Simulation summary

crystal, symmetry, system, functional, remark, volume [Å³ per atom], experiment
K2AuAs, "Cmcm, no. 63", -1% biaxial strain parallel to (001), PBE, -, 30, -
Rb2Mn3PdO6, R3m, -, PBE+U, -, 19, -
PdNi3Si4, "Pm, no. 6", -, PET-OMat-S (machine-learned potential), -, 13, -
cuprite (Cu2O), -, -, PET-OMat-S (machine-learned potential), -, 13, volume = 12.96 Å³/atom (diffraction)
Hf3Si3N8, "C2, no. 5", -, PET-OMat-S+D3(BJ) (machine-learned potential), -, 12, -
CoPd3Ni2Si3, "I-4m2, no. 119", P = 6 GPa, PBEsol, -, 14, -
VNb, P21/m, -, vdW-DF, -, 16, -
Rb2Co2Si2O7, "P-31m, no. 162", -, PBE+U, -, 12, -
NiCu2Zn, "P4/mmm, no. 123", -3% [001] uniaxial strain, r2SCAN, -, 11, unstrained NiCu2Zn (P4/mmm): volume = 12.01 Å³/atom (diffraction)
ZnS, "P3m1, no. 156", -1.2% biaxial strain parallel to (0001), Stillinger-Weber (force field), -, 20, "unstrained ZnS (10-layer polytype, P63mc): volume = 19.76 Å³/atom (diffraction)"
cubic SrHfO3, Pm-3m, -, LDA, -, 13, -
WMoS3Se, "Cm, no. 8", -, GFN1-xTB (tight binding), doubtful: it relaxed to a cell whose proportions differ from the given one's by over 8%, 18, -